DFT results

Formula; Space group; System; Method; Volume [Å³ per atom]; measured
BaSrLaTaO6; R3; -; MS1; 16; -
lithium platinate; C2/m; under 15 GPa; DFT (r2SCAN); 8; -
Cd4BeTe5; R3m; -; MACE-MPA-0+D3(BJ) (machine-learned potential); 32; -
Ba3W2O9; R-3m; -; DFT-LDA; 14; Ba3W2O9 (R-3c): volume = 14.77 Å³/atom (diffraction)
elemental silicon; Ia-3; -; DFT (r2SCAN); 18; volume = 18.26 Å³/atom (diffraction)
CsKNa2Te2; P-3m1; -; vdW-DF; 39; -
Bi2SbS; R-3m; -; MS-B86bl; 28; -
CsRbNa2S2; P4mm; -; r²SCAN+D4; 29; -
ScAuGe; F-43m; -; AM05; 20; ScAuGe (P63mc): volume = 18.34 Å³/atom (diffraction)
HfZrTiTe5S; P1; -; rVV10; 29; -
lithium aluminum iodide; I-4; -1% isotropic strain within the (100) plane; PET-MAD-S 1.6 (machine-learned potential); 40; -
ordered Nb3Mo0.5W1.5; Amm2; -; PET-MAD-S 1.6 (machine-learned potential); 17; -
Sc2SnSi3O11; P1; -; r²SCAN+rVV10; 14; -
SiCl3; R-3; -; PBEsol+D3; 27; -
ZrMo2SiC4; P3m1; -0.5% biaxial strain in the (10-10) plane; PET-OMat-S (machine-learned potential); 13; -
ordered W0.5Mo0.5Ge2; Cmmm; -; LAK; 15; -
AgTi4; I4/mmm; -; r²SCAN-L; 17; -
HfZrRh2P2; R3m; -; DFT (r2SCAN); 17; -
Zn2Ge2P3Sb; C2; -; DFT (PBEsol); 22; -
BeCu2GeSe4; I-4; -; r²SCAN+D3(BJ); 20; -
SrAg5; F-43m; under 1.5 GPa; DFT (PBEsol); 20; SrAg5 (P6/mmm) at ambient pressure: volume = 21.29 Å³/atom (diffraction)
PtAlSi; P4/nmm; -; DFT (PBEsol); 16; -
In2Sc2AlN5; R3m; -; PET-OMat-S (machine-learned potential); 12; -
BaSc2Ag3; P4/mmm; -; r²SCAN+SOC; 24; -